DFT results

compound & method & remark & lattice constant a [Å] & lattice constant b [Å] & lattice constant c [Å] & density [g/cm³] & mean distance to the nearest neighbour [Å] & shortest distance from P to its first shell of neighbours [Å] & experimental value \\
\hline
maricite-type NaMnPO4 & r2SCAN & not the ground state & 10.50 & 6.332 & 4.978 & 3.471 & 1.736 & 1.530 & a = 10.528, b = 6.321, c = 4.985 Å (on the paper's own axes), density = 3.47 g/cm³ (natrophilite, olivine type, calculated from X-ray cell) \\